Computed values

r²SCAN gives Hf4BN3 (R-3m) a net magnetization of 0.00 Bohr magnetons per atom.
r²SCAN+rVV10 gives Ag2CsNaTe2 (C2/m) an atomic volume of 31.3 A^3/atom.
HSE06 gives LiBaScS3 (Cmcm) a highest zone-centre vibrational wavenumber from HSE06, excluding the LO shift of 469 cm⁻¹, a HSE06 Raman efficiency of the most intense line between 150 and 450 cm⁻¹ of 155.2 10⁻⁹ per cm and steradian, a sum of HSE06 scattering efficiencies of all Raman peaks from 150 to 450 cm⁻¹ excluding longitudinal optical phonons of 401.4 10⁻⁹ per cm and steradian, an area of the most intense Raman band in the 150–450 cm⁻¹ range as a percentage of the full-spectrum area (HSE06) of 32 % and a position of the strongest Raman peak between 150 and 450 cm⁻¹ (HSE06) of 164 cm⁻¹.
r²SCAN gives Fe2Mn3 (R-3m) (remark: the magnetic order is undecided) a site magnetic moment (max.) of 3.60 μ_B, a magnetic polarization J of 0.00 T, a magnitude of the spin polarization at the Fermi level of 0.00 % and a FM stabilisation energy against the most favourable competing order of -49 meV per magnetic atom.
r²SCAN predicts that C2K2Pt (P-3m1) has a net magnetization of 0.00 Bohr magnetons per atom.
r²SCAN with independent particles and HSE06's gap, at long wavelengths gives gallium(III) telluride (Cc) an independent-particle birefringence Δn in the long-wavelength limit of 0.089 and a n(0) (IPA) of 3.09.
strained cells' stresses (r²SCAN) predicts that Ge2O7Sr2Zn melilite has an input longitudinal modulus for the AMSET calculation of 138 GPa.
r²SCAN predicts that potassium tantalate (Pm-3m) has a net magnetization of 0.00 Bohr magnetons per atom.
HSE06 predicts that AgBaFSe (P4/nmm) has a theoretical smallest direct band-gap energy Eg,dir of 2.27 eV and a theoretical Eg^SOC of 2.16 eV.
r²SCAN gives GeO5SnSr (P-1) a formation energy per atom of -2.29 eV/atom.
r²SCAN predicts that Co4Fe (I4/m) has an atomic volume of 11.1 A^3/atom.
r²SCAN gives Mg2HgTe3 (Imm2) (temperature: 300) a lattice thermal conductivity along the most conductive direction at 300 K (BTE, r2SCAN) of 2.28 W/m·K, a mean κ_lat at 300 K with no phonon–isotope scattering (r2SCAN phonon BTE) of 1.93 W/m·K, a four-phonon scattering rate of heat-carrying phonons normalized to their total rate at 300 K (Boltzmann equation, r2SCAN functional) of 27.0 %, a phonon MFP at 50% of cumulative κL at 300 K from the Boltzmann transport equation with r2SCAN of 101.0 nm, a lattice thermal conductivity along the a axis at 300 K from the Boltzmann transport equation with r2SCAN of 1.66 W/m·K and a lattice thermal conductivity along the b axis at 300 K (BTE, r2SCAN) of 2.28 W/m·K.
r²SCAN+rVV10, from the Fermi surface predicts that BaGaPd2 (Pmmn) has a mean plasma frequency of 4.18 eV.
r²SCAN gives CdCu2S3SiTe (Pmn21) a formation energy per atom of -0.49 eV/atom.
PBE0 gives lithium yttrium molybdate (I-4) a DFT-PBE0 energy gap Eg of 5.39 eV.
r²SCAN gives zincblende aluminum antimonide a formation energy per atom of -0.27 eV/atom. Experimentally, it has a formation enthalpy of -50.4 kJ/mol, or -0.261 eV/atom (298 K).
Boltzmann equation in r²SCAN+U gives BBiNi2O10P2 (P21/m) (remark: without scattering by spins) a κL,max/κL,min at 300 K from the r²SCAN+U phonon BTE of 1.54, a smallest principal value of the lattice thermal conductivity tensor at 300 K from the Boltzmann transport equation with r²SCAN+U of 2.38 W/m·K, an average lattice thermal conductivity at 300 K from the Boltzmann transport equation with r2SCAN+U of 3.14 W/m·K and a r2SCAN+U direction-averaged lattice thermal conductivity κL for 20 nm grains at 300 K of 1.54 W/m·K.
r²SCAN0 gives cubic F10KY3 a theoretical smallest direct band-gap energy Eg,dir of 10.35 eV, a crystal density of 4.34 g/cm^3 and an E_compound − E_competing phases of 0 meV per atom. In experiments on F10KY3 (Fm-3m), the density is 4.28 g/cm³ (cubic, 300 K).
r²SCAN gives the (10-17) surface of C3Cr2Ta2 (R-3m) a surface energy of 1.76 J m-2.
HSE06 gives Se2TeY2 (Immm) a theoretical smallest direct band-gap energy Eg,dir of 2.60 eV.
r²SCAN+rVV10 predicts that the (10-10) surface of Co3InSn2 (P6/mmm) has a workfunction of 4.51 eV.
Meep, on r²SCAN with the gap of HSE06 predicts that X1-lanthanum oxyorthosilicate has a metalens zone efficiency at 365 nm of 45.5 %.
r²SCAN predicts that Al6FeGa2 (P-62m) has a net magnetization of 0.00 Bohr magnetons per atom.
r²SCAN+rVV10 predicts that BaBi2O4 (C2/m) has a lattice thermal conductivity along the a axis at 300 K from the Boltzmann transport equation with r2SCAN of 0.93 W/m·K, a lattice thermal conductivity along the b axis at 300 K (BTE, r2SCAN) of 5.07 W/m·K, a κph ∥ c (300 K, BTE, r2SCAN) of 1.31 W/m·K, a phonon MFP at 50% of cumulative κL at 300 K from the Boltzmann transport equation with r2SCAN of 10.2 nm, a mean κ_lat at 300 K with no phonon–isotope scattering (r2SCAN phonon BTE) of 2.44 W/m·K and a four-phonon scattering rate of heat-carrying phonons normalized to their total rate at 300 K (Boltzmann equation, r2SCAN functional) of 8.5 %.
r²SCAN gives Ir4Ru (I4/m) a formation energy per atom of -0.03 eV/atom.
r²SCAN, with HSE06's ε∞ gives Cd2MnO6Sn (R3) a highest Γ-point phonon frequency including LO–TO splitting of 660 cm⁻¹ and a birefringence Δn at zero frequency of 0.173.
r²SCAN gives BiO5P (P212121) a formation energy per atom of -1.54 eV/atom.
r²SCAN predicts that PtSeY2 (P63/mmc) has a theoretical energy band gap of 0.00 eV.
r²SCAN+rVV10 gives β-GeN2Sr2 a Drude plasma frequency for E ∥ b of 0.28 eV, an ωp (E ∥ c) of 0.61 eV and a largest principal value of the plasma frequency tensor of 1.06 eV.
r²SCAN gives Ni5Sr2Zn5 (Cmmm) a theoretical energy band gap of 0.00 eV.
r²SCANh gives calcite-type gallium borate (R-3c) an atomic volume of 8.5 A^3/atom. Measurements on it find a volume of 8.53 Å³/atom (100 K, diffraction).
r²SCAN predicts that double perovskite Ca2InO6Sb has a net magnetization of 0.00 Bohr magnetons per atom.